Computed values

| Compound | Symmetry | Method | Volume [Å3/atom] | experiment |
|---|---|---|---|---|
| Sc₁₁Ru₄ | Fm3̄m | DFT-r2SCAN | 19.8 | - |
| CaSc2O4 | Fd-3m | DFT-r2SCAN | 13.3 | CaSc2O4 (Pnma): volume 12.20 Å³/atom (diffraction) |
| Er₃ScS₆ | P2₁/m | r2SCAN+rVV10 | 21.4 | - |
| SbTe₂ | P3̄m1 | r2SCAN+D4 | 32.1 | - |
| K₂CuVS₄ | Fddd | DFT-r2SCAN | 24.7 | - |
| TbTe | Fm3̄m | DFT-PBEsol | 28.2 | volume 28.89 Å³/atom (diffraction) |
| Ruddlesden-Popper Sr₃Fe₂O₆ | - | r2SCAN+U | 13.8 | - |
| InMoO3 | P-1 | r2SCAN+U | 13.4 | - |
| Y₆OsO₁₂ | R3̄ | DFT-r2SCAN | 13.5 | - |
| pyrite-type PtBi2 | Pa-3 | DFT-r2SCAN | 25.8 | volume 25.08 Å³/atom (diffraction) |
| Sr3Ag6Sn5 | Immm | r2SCAN+rVV10 | 24.1 | - |
| Tb₃Cu₄Sn₂Ge₂ | Immm | DFT-r2SCAN | 19.0 | - |
| Hf₂CoIn | P4/mmm | DFT-r2SCAN | 18.7 | - |
| Ni₃Hg₂S₂ | R3̄m | DFT-r2SCAN | 16.7 | - |
| SrMnF4 | I41/a | r2SCAN+U | 14.7 | - |
| V3CP | Cmcm | DFT-PBEsol | 11.0 | - |
| PrSmS₃ | Pnma | r2SCAN+rVV10 | 23.4 | - |
| SrHfGeO₅ | C2/c | PBE0 | 14.1 | - |
| Fe6Ga2Al | C2/m | DFT-r2SCAN | 12.5 | - |
| Ag₇Sn | P6̄m2 | DFT-PBEsol | 17.3 | - |
| CuIn₂AsTe₂ | I4̄m2 | r2SCANh | 29.6 | - |
| Li₂HgSiTe₄ | I4̄2m | DFT-r2SCAN | 30.6 | - |
| AcAu₃Ga₂ | Pnma | DFT-r2SCAN | 21.4 | - |
| alpha-Y₂TiO₅ | - | DFT-r2SCAN | 13.4 | - |
| cubic pyrochlore Sc₂Ge₂O₇ | - | r2SCAN0 | 9.9 | - |
| Cu₂CdSiTe₂Se₂ | Fmm2 | DFT-r2SCAN | 25.1 | - |
| AgAsSe₂ | R3̄m | rev-vdW-DF2 | 21.4 | volume 22.54 Å³/atom (diffraction) |
| HoIr₃Ge₇ | R3̄c | r2SCAN+rVV10 | 16.6 | - |
| Rb(O2)3 | C2/c | DFT-r2SCAN | 15.3 | - |
| Nb11W5 | Pm-3m | DFT-r2SCAN | 17.2 | - |
| HgSnAs₂ | I4̄2d | r2SCAN+rVV10 | 28.1 | - |
| monazite-type SrSeO₄ | - | r2SCAN+rVV10 | 14.3 | volume 14.52 Å³/atom (diffraction) |